[HSE06] GaCrO3 (No. 161): calculated smallest direct gap = 4.44 eV, density = 5.83 g/cm³, energy above the convex hull of competing phases = 30 meV atom⁻¹
[HSE06] Nd4Si2O7Se3 (No. 141) (remark: 4f levels left out): calculated smallest direct gap = 3.26 eV
[r2SCAN] Be2GeSiN4 (No. 7): calculated smallest direct gap = 5.14 eV
[HSE06] LaAl2N3 (No. 36): calculated smallest direct gap = 2.94 eV
[HSE06] InAl2P3 (No. 9): calculated smallest direct gap = 2.50 eV, calculated E_g^SOC = 2.29 eV
[HSE06] V8O9 (No. 2): calculated smallest direct gap = 1.35 eV, density = 5.32 g/cm³, energy above the convex hull of competing phases = 13 meV atom⁻¹
[HSE06] Tl2Ce2O7 (No. 227): calculated smallest direct gap = 2.42 eV
[HSE06] AgMg2InS4 (No. 31): calculated smallest direct gap = 2.87 eV, calculated E_g^SOC = 2.87 eV
[HSE06] SrNd2O4 (No. 62) (remark: 4f levels left out): calculated smallest direct gap = 4.75 eV
[HSE06] ZrSi2N4 (No. 164): calculated smallest direct gap = 2.33 eV, calculated E_g^SOC = 1.94 eV
[HSE06] SrGeO3 (No. 2): calculated smallest direct gap = 5.46 eV, calculated E_g^SOC = 5.38 eV, density = 4.24 g/cm³, energy above the convex hull of competing phases = 13 meV atom⁻¹; vs experiment: SrGeO3 (cubic perovskite, Pm-3m): smallest direct gap 3.5 eV, band gap 2.8 eV; SrGeO3 (triclinic, P-1): density 4.47 g/cm³ (direct density measurement)
[HSE06] Be2GaGe2N5 (No. 4): calculated smallest direct gap = 4.46 eV, calculated E_g^SOC = 4.46 eV
[HSE06] SrMn2N4 (No. 97): calculated smallest direct gap = 1.71 eV
[HSE06] Zn3BeAlAsS4 (No. 4): calculated smallest direct gap = 3.60 eV
[HSE06] Ra3SiO (No. 62): calculated smallest direct gap = 0.74 eV
[HSE06] Sn2GeSi (I-42d): calculated smallest direct gap = 0.59 eV, calculated E_g^SOC = 0.46 eV
[HSE06] sulvanite-type Cu3TaSe4: calculated smallest direct gap = 2.98 eV, calculated E_g^SOC = 2.38 eV; vs experiment: band gap 2.36 eV (powder, optical measurement)
[HSE06+D3] chalcopyrite ZnGeP2 (No. 122): calculated smallest direct gap = 1.97 eV, calculated E_g^SOC = 1.86 eV, density = 4.28 g/cm³, energy above the convex hull of competing phases = -50 meV atom⁻¹; vs experiment: smallest direct gap 2.37 eV (chalcopyrite, 300 K, A transition, pseudodirect material), band gap 2.2 eV (chalcopyrite, 298 K), density 4.17 g/cm³ (chalcopyrite)
[HSE06] Ta4O9 (C2/c): calculated smallest direct gap = 1.57 eV, density = 9.31 g/cm³, energy above the convex hull of competing phases = 40 meV atom⁻¹
[HSE06] SrCa3Cu4N4 (Imm2): calculated smallest direct gap = 1.50 eV, calculated E_g^SOC = 0.67 eV
[HSE06] InNbO3 (No. 160): calculated smallest direct gap = 1.36 eV
[r2SCAN] AgAl4O7 (No. 12): calculated smallest direct gap = 0.76 eV
[HSE06] KC3ON4H (No. 43): calculated smallest direct gap = 3.99 eV
[HSE06] MgMo3Te4 (No. 2): calculated smallest direct gap = 1.50 eV, calculated E_g^SOC = 1.30 eV